Computed values

## monoclinic PbZr(AsO4)2 (space group C2/m)
r²SCAN results
mean atomic volume: 15.2 Å³/atom

## tetradymite-type Sb2Te2Se (space group R-3m)
HSE06 results
calculated E_gap: 0.39 eV
observed: band gap 0.34 eV (296 K, optical transmission)